Simulation summary

| formula | space group | case | experiment | method | remark | result |
|---|---|---|---|---|---|---|
| K2Na2OI2 | I4/mmm | - | - | DFT (PBEsol) | - | Hill-averaged shear modulus G_H 7.97 GPa; E_VRH 20.78 GPa; elastic tensor component C11 33.80 GPa; elastic tensor component C12 2.67 GPa; elastic tensor component C13 11.66 GPa |
| TaNb | Pm-3m | on the lattice of TaW | - | MACE-MPA-0 (machine-learned potential) | - | Hill-averaged shear modulus G_H 34.23 GPa; E_VRH 98.55 GPa; elastic tensor component C11 345.7 GPa; elastic tensor component C12 233.8 GPa; elastic tensor component C44 24.37 GPa; Poisson's ratio ν_H in the Hill approximation 0.439 |
| ZrCuPb2 | P4/nmm | - | - | PET-OMat-S (machine-learned potential) | - | Hill-averaged shear modulus G_H 13.27 GPa; E_VRH 37.63 GPa; elastic tensor component C11 117.3 GPa; elastic tensor component C12 55.58 GPa; elastic tensor component C13 59.00 GPa; elastic tensor component C33 108.6 GPa |
| Sn2Ge3Si3 | P3m1 | - | - | DFT (PBE) | - | Hill-averaged shear modulus G_H 36.67 GPa; E_VRH 90.99 GPa; elastic tensor component C11 107.2 GPa; elastic tensor component C12 38.55 GPa; elastic tensor component C13 24.50 GPa; elastic tensor component C33 138.0 GPa |
| WAlB3 | Cm | - | - | SevenNet-0 (machine-learned potential) | - | Hill-averaged shear modulus G_H 78.78 GPa; E_VRH 211.2 GPa |
| GaAlO3 | Pm-3m | - | - | MACE-MPA-0 (machine-learned potential) | - | Hill-averaged shear modulus G_H 72.25 GPa; E_VRH 187.0 GPa; elastic tensor component C11 265.4 GPa; elastic tensor component C12 94.10 GPa; elastic tensor component C44 64.48 GPa; Poisson's ratio ν_H in the Hill approximation 0.294 |
| Ta2NbN3 | P-6 | - | - | PET-MAD-S 1.6 (machine-learned potential) | - | Hill-averaged shear modulus G_H 167.9 GPa; E_VRH 417.6 GPa; elastic tensor component C11 475.2 GPa; elastic tensor component C12 214.0 GPa; elastic tensor component C13 115.7 GPa; elastic tensor component C33 597.9 GPa |
| 2H-GaSb | - | - | GaSb (phase not stated): shear modulus = 34.2 GPa (isotropic average); GaSb (zincblende, F-43m): Young's modulus = 88 GPa (isotropic polycrystal average) | DFT (PBEsol) | - | Hill-averaged shear modulus G_H 30.08 GPa; E_VRH 75.41 GPa; elastic tensor component C11 95.97 GPa; elastic tensor component C12 33.46 GPa; elastic tensor component C13 22.75 GPa; elastic tensor component C33 108.9 GPa |
| Al2PAs | R3m | on the lattice of Ga2PAs | - | MACE-MPA-0+D3(BJ) (machine-learned potential) | - | Hill-averaged shear modulus G_H 38.50 GPa; E_VRH 101.6 GPa; elastic tensor component C11 154.3 GPa; elastic tensor component C12 67.03 GPa; elastic tensor component C13 58.61 GPa; elastic tensor component C33 165.4 GPa |
| CdHg5S6 | Pm | - | - | Stillinger-Weber (force field) | - | Hill-averaged shear modulus G_H 26.73 GPa; E_VRH 70.80 GPa; Poisson's ratio ν_H in the Hill approximation 0.325; polycrystalline longitudinal sound velocity 3.776 km/s; transverse elastic wave velocity in the polycrystal 1.925 km/s; Debye temperature (elastic) 219.3 K |
| KLaFeTaO6 | P4mm | - | - | MACE-MPA-0 (machine-learned potential) | not the ground state | Hill-averaged shear modulus G_H 42.76 GPa; E_VRH 117.2 GPa; elastic tensor component C11 283.2 GPa; elastic tensor component C12 83.59 GPa; elastic tensor component C13 97.01 GPa; elastic tensor component C33 236.8 GPa |
| R8 Si | R-3 | - | Si (Fd-3m): Young's modulus = 165 GPa (bulk), Vickers hardness = 12 GPa, longitudinal speed of sound = 8429 m/s; Si (phase not stated): shear modulus = 66.5 GPa (isotropic average), Poisson's ratio = 0.22 (single crystal, listed for {111} silicon) | GFN1-xTB (tight binding) | - | Hill-averaged shear modulus G_H 43.87 GPa; E_VRH 109.4 GPa; total energy with respect to the diamond structure 177.8 meV/atom; Poisson's ratio ν_H in the Hill approximation 0.247; Vickers hardness H_V from an empirical formula 6.624 GPa; polycrystalline longitudinal sound velocity 7.466 km/s |
| rock-salt InN | Fm-3m | - | - | DFT (PBEsol) | - | Hill-averaged shear modulus G_H 104.8 GPa; E_VRH 263.2 GPa; elastic tensor component C11 286.8 GPa; elastic tensor component C12 126.1 GPa; elastic tensor component C44 125.1 GPa; DOS within ~0.2 eV of E_F 0.009 states/eV per atom |
| SnGe | P6_3mc | - | - | WC | - | Hill-averaged shear modulus G_H 31.48 GPa; E_VRH 78.77 GPa; total energy with respect to the P-3m1 structure -80.95 meV/atom; Poisson's ratio ν_H in the Hill approximation 0.251; Vickers hardness H_V from an empirical formula 4.754 GPa; polycrystalline longitudinal sound velocity 4.168 km/s |
| SrCu2PbSe4 | Ama2 | - | - | PET-OMAD-S (machine-learned potential) | - | Hill-averaged shear modulus G_H 17.65 GPa; E_VRH 45.96 GPa |
| Ca3Cu8 | Im-3m | - | - | MACE-MPA-0 (machine-learned potential) | - | Hill-averaged shear modulus G_H 30.87 GPa; E_VRH 79.38 GPa; elastic tensor component C11 97.64 GPa; elastic tensor component C12 43.80 GPa; elastic tensor component C44 33.83 GPa; Poisson's ratio ν_H in the Hill approximation 0.286 |
| Ti2GaB | P6_3/mmc | - | - | PET-OMAD-S (machine-learned potential) | - | Hill-averaged shear modulus G_H 62.16 GPa; E_VRH 157.2 GPa; elastic tensor component C11 180.2 GPa; elastic tensor component C12 83.45 GPa; elastic tensor component C13 72.59 GPa; elastic tensor component C33 183.8 GPa |
| TiAl2NbCo8 | R3m | - | - | MACE-MPA-0 (machine-learned potential) | - | Hill-averaged shear modulus G_H 67.17 GPa; E_VRH 179.8 GPa; elastic tensor component C11 279.8 GPa; elastic tensor component C12 144.7 GPa; elastic tensor component C13 131.8 GPa; elastic tensor component C33 295.6 GPa |
| Sc5GaN6 | P3m1 | on the lattice of In5GaN6 | - | DFT (PBEsol) | - | Hill-averaged shear modulus G_H 54.27 GPa; E_VRH 139.4 GPa; elastic tensor component C11 194.2 GPa; elastic tensor component C12 79.33 GPa; elastic tensor component C13 70.14 GPa |
| SnCd2Te3 | I4/mmm | - | - | PET-MAD-S 1.6 (machine-learned potential) | - | Hill-averaged shear modulus G_H 23.86 GPa; E_VRH 60.96 GPa; elastic tensor component C11 75.53 GPa; elastic tensor component C12 35.76 GPa; elastic tensor component C13 26.17 GPa; elastic tensor component C33 83.72 GPa |
| BaTaO3 | Pm-3m | on the lattice of BaPaO3 | - | MACE-MPA-0 (machine-learned potential) | - | Hill-averaged shear modulus G_H 33.44 GPa; E_VRH 78.77 GPa; elastic tensor component C11 66.45 GPa; elastic tensor component C12 27.85 GPa; elastic tensor component C44 48.32 GPa; Poisson's ratio ν_H in the Hill approximation 0.178 |
| AuCu3-type YIn3 | Pm-3m | - | - | CHGNet 0.3.0 (machine-learned potential) | - | Hill-averaged shear modulus G_H 5.10 GPa; E_VRH 14.79 GPa; elastic tensor component C11 53.79 GPa; elastic tensor component C12 45.45 GPa; elastic tensor component C44 5.84 GPa; Poisson's ratio ν_H in the Hill approximation 0.449 |
| Ir2PtPdSi4 | Pm | - | - | SevenNet-l3i5 (machine-learned potential) | - | Hill-averaged shear modulus G_H 34.91 GPa; E_VRH 97.85 GPa |
| KI | P63/mmc | at 1 GPa | KI (Fm-3m) at ambient pressure: Young's modulus = 14 GPa; KI (cubic, Fm-3m) at ambient pressure: shear modulus = 6.2 GPa | PBE+D4 | - | Hill-averaged shear modulus G_H 6.28 GPa; E_VRH 16.78 GPa; elastic tensor component C11 20.83 GPa; elastic tensor component C12 14.86 GPa; elastic tensor component C13 13.48 GPa |